DFT results

15R-SiC in R3m was studied in r²SCAN, where its conduction-band effective mass equals 0.35 m_0. Measurements on it find an electron mass of 1 m_e (15R).
Within rSCAN, corundum-type In2O3 in R-3c (remark: doubtful: it includes the strain energy of another functional's geometry) is found to have a ΔEf of -1.9 eV/atom. Experimentally, it has a formation enthalpy of -925.92 kJ/mol (α, 298 K).
manganese aluminum in Pm-3m, No. 221 was studied in PBEsol, where its D_calc equals 5.466 g/cm^3, its average nearest-neighbor distance ⟨dNN⟩ equals 2.528 Å, its unit cell dimension a equals 2.920 Å and its average distance from the Al site to its 8 nearest neighbors equals 2.528 Å. In the lab, it shows a = 2.98 Å (CsCl type). In the lab, MnAl (τ (L1_0), P4/mmm) shows a density of 5.2 g/cm³.
Zn2InAl3O8 in Cm was studied in LDA (remark: doubtful), where its direction-averaged hole mass mh (harmonic mean) equals 1.215 m_0.
Within LDA, Ba2ScGaO4F2 in I4/mmm (+0.5% biaxial strain in the (110) plane) is found to have a conduction-band effective mass of 0.49 m_0.
Within r²SCAN, FeNiSn2 intermetallic in P6/mmm, No. 191 is found to have a DOS within ~0.4 eV of EF of 0.517 states/eV per atom, a DOS spin polarization near EF of -3.67 % and a maximum site-projected spin moment of 2.434 Bohr magnetons.
Cd5SeTe4 in C2/m, No. 12 was studied in PBE, where its DOS within ~0.2 eV of EF equals 0.318 states/eV per atom.
TaNbAs2 (tantalum niobium arsenide) in Imm2, No. 44 was studied in MACE-MPA-0+D3(BJ) (machine-learned potential), where its ΔEf equals -0.6 eV/atom.
Sn4Se5S3 in Cm, No. 8 (under biaxial strain of +2% in the (010) plane) was studied in r²SCAN, where its unit cell dimension a equals 13.40 Å, its lattice parameter b equals 7.466 Å, its c-axis length equals 7.847 Å, its D_calc equals 5.007 g/cm^3, its average nearest-neighbor distance ⟨dNN⟩ equals 2.652 Å and its shortest center-to-vertex distance in the S coordination polyhedron equals 2.589 Å.
LaPbAlTiO6 in P4_2/mmc, No. 131 (under biaxial strain of -3% in the (001) plane) was studied in PBEsol, where its average volume per atom equals 11 Å^3/atom.
Within PBEsol, B2 TiRu in Pm-3m, No. 221 (at 2.5 GPa) is found to have an average volume per atom of 14 Å^3/atom. When TiRu (Pm-3m) at ambient pressure is measured, the volume is 14.42 Å³/atom (diffraction).
Ta2VC3 in Immm (+2.4% biaxial strain in the (001) plane) was studied in r²SCAN, where its unit cell dimension a equals 3.174 Å, its lattice parameter b equals 4.493 Å, its c-axis length equals 9.163 Å, its D_calc equals 11.41 g/cm^3, its average nearest-neighbor distance ⟨dNN⟩ equals 2.188 Å and its shortest center-to-vertex distance in the V coordination polyhedron equals 2.179 Å.